How well do first-principles methods describe C3BiH9 (P-1)?

Volume. Experiment gives 11.32 Å³/atom (150 K, diffraction). Calculations give 10.37 Å³/atom with r2SCAN+rVV10.